DFT results

[r2SCAN] monoclinic Ca6S5Se (C2/m, #12): cell volume per atom = 23.6 Å³ per atom
[HISS] trigonal Pb2CoZnO2Se2 (P3m1, #156) (remark: not the ground state): cell volume per atom = 20.7 Å³ per atom
[PET-OMat-S (machine-learned potential)] orthorhombic IrRh3 (Cmmm, #65): cell volume per atom = 14.1 Å³ per atom
[PET-OMat-S+D3(BJ) (machine-learned potential)] rhombohedral Na2PtI6 (R-3, #148), uniaxially strained by +1.5% along [11-20]: cell volume per atom = 33.5 Å³ per atom
[PBEsol] Ga3Al4P6Bi (R3m): cell volume per atom = 21.6 Å³ per atom
[PBEsol] Cd3Zn3O2Te4 (Cm): cell volume per atom = 24.9 Å³ per atom
[SCAN] YSeF (P63mc): cell volume per atom = 20.8 Å³ per atom [observed: YSeF (Pnma): volume 21.28 Å³/atom (diffraction)]
[HISS] tetragonal ordered CuSn0.5Si0.5As2 (I-42m, #121): cell volume per atom = 21.8 Å³ per atom
[r2SCAN] tetragonal ordered Cs0.5Rb0.5CdP (P4mm, #99): cell volume per atom = 29.0 Å³ per atom
[r2SCAN] hexagonal ZnCu (P-6m2, #187): cell volume per atom = 12.5 Å³ per atom [observed: ZnCu (Pm-3m): volume 12.77 Å³/atom (diffraction)]
[SCAN+rVV10] wolframite-type magnesium tungsten oxide (P2/c, #13), +1% biaxial strain parallel to (001): cell volume per atom = 10.9 Å³ per atom [observed: unstrained MgWO4 (P2/c): volume 11.00 Å³/atom (diffraction)]
[LDA] rhombohedral CsCO3 (R-3c, #167): cell volume per atom = 20.8 Å³ per atom
[r2SCAN+D3(BJ)-ATM] trigonal Sc2C (discandium carbide) (P-3m1, #164): cell volume per atom = 17.8 Å³ per atom
[PBEsol] LiCaTeI (R3m): cell volume per atom = 38.6 Å³ per atom
[HSE06] monoclinic In3P2Sb (Cm, #8): cell volume per atom = 28.6 Å³ per atom
[r2SCAN] tetragonal ordered InP0.25As0.5Sb0.25 (P-4m2, #115): cell volume per atom = 29.3 Å³ per atom
[r2SCAN] rhombohedral KSc2BiO6 (R3, #146), at a pressure of 8 GPa: cell volume per atom = 12.8 Å³ per atom
[PBEsol] rhombohedral Mn5Fe3 (R32, #155): cell volume per atom = 10.6 Å³ per atom
[PBEsol] vacancy-ordered double perovskite cesium hafnium bromide: cell volume per atom = 34.8 Å³ per atom
[HISS] Ba2Rh2Zn (R-3m): cell volume per atom = 33.5 Å³ per atom
[GFN1-xTB (tight binding)] monoclinic ordered Ga0.25Al0.75P0.75As0.25 (Pm, #6): cell volume per atom = 21.7 Å³ per atom
[r2SCAN+D3(BJ)] ZnAt2 (C2/c): cell volume per atom = 40.9 Å³ per atom
[PBEsol] rhombohedral GaN (gallium(III) nitride) (R3m, #160), +0.8% biaxial strain parallel to (0001): cell volume per atom = 11.5 Å³ per atom [observed: unstrained GaN (P63mc): volume 11.52 Å³/atom (diffraction)]
[BEEF-vdW] MgHfRuCu (F-43m): cell volume per atom = 16.3 Å³ per atom
[LDA] InScO2 (R-3m): cell volume per atom = 14.9 Å³ per atom
[r2SCAN] rhombohedral In4Al3P4As3 (R3m, #160): cell volume per atom = 24.5 Å³ per atom
[GFN1-xTB (tight binding)] orthorhombic In5GaP5As (Pmm2, #25): cell volume per atom = 25.9 Å³ per atom
[rVV10] Zr2TiTe6 (P-3m1): cell volume per atom = 30.2 Å³ per atom
[PBEsol] rhombohedral Ta2W3 (R-3m, #166): cell volume per atom = 16.3 Å³ per atom
[r2SCAN] tetragonal KBaSc2O6 (P4/mmm, #123): cell volume per atom = 14.5 Å³ per atom
[HSE06] BaSrZr2O6 (P-6m2): cell volume per atom = 15.1 Å³ per atom
[r2SCAN] tetragonal ordered Mg0.25Cd0.25Hg0.5Se (I-42m, #121), uniaxially strained by +1.6% along [100]: cell volume per atom = 28.6 Å³ per atom